Computed values

| crystal | symmetry | system | functional | average volume per atom [Å³/atom] | experimental value |
|---|---|---|---|---|---|
| AuCuIn intermetallic | P3m1, no. 156 | - | RPBE | 19 | - |
| Ba1 K1 Nb1 O6 Zr1 | F-43m, no. 216 | +0.8% equibiaxial strain in (001) | DFT-LDA | 14 | - |
| iron silicide (FeSi<sub>2</sub>) | Fmmm, no. 69 | - | DFT (PBEsol) | 12 | FeSi2 (P4/mmm): volume 12.47 Å³/atom (diffraction) |
| ordered Mg<sub>0.25</sub>Zn<sub>0.75</sub>O | Pc, no. 7 | - | DFT (PBE) | 12 | - |
| tantalum niobium carbide (TaNb<sub>2</sub>C<sub>3</sub>) | P-3m1, no. 164 | - | DFT (PBE) | 11 | - |
| fluorite TiO<sub>2</sub> | Fm-3m, no. 225 | - | rSCAN | 9 | TiO2 (P42/mnm): volume 10.39 Å³/atom (diffraction) |
| copper titanium oxide (CuTiO<sub>2</sub>) | R-3m, no. 166 | +1.5% equibiaxial strain in (0001) | PET-OMat-S (machine-learned potential) | 12 | - |
| H2 P1 Rb5 | P4/mmm, no. 123 | - | PET-OMat-S+D3(BJ) (machine-learned potential) | 37 | - |
| scandium silver zirconium oxide (ScAgZr<sub>2</sub>O<sub>6</sub>) | I-42m, no. 121 | - | SevenNet-l3i5 (machine-learned potential) | 13 | - |
| K2MoCl3Br3 | R3m | -0.75% uniaxial strain along [0001] | DFT (PBE) | 30 | - |
| Ge1 N4 Si1 Sn1 | Cm, no. 8 | +0.5% equibiaxial strain in (001) | PET-OMat-S+D3(BJ) (machine-learned potential) | 11 | - |
| PbSi3C4 | R3m | - | GFN1-xTB (tight binding) | 14 | - |
| Er<sub>6</sub>Ni<sub>16</sub>Al<sub>7</sub> intermetallic | Fm-3m, no. 225 | - | DFT (PBE) | 15 | - |
| Ba2ZnMoO6 | Fm-3m | - | DFT (PBEsol) | 13 | - |
| C3 Ge5 | P-43m, no. 215 | +1% strain applied along the [001] axis | PET-OMat-S (machine-learned potential) | 15 | - |
| SnGe2Te3 | P4/mmm | - | PET-OMat-S (machine-learned potential) | 29 | - |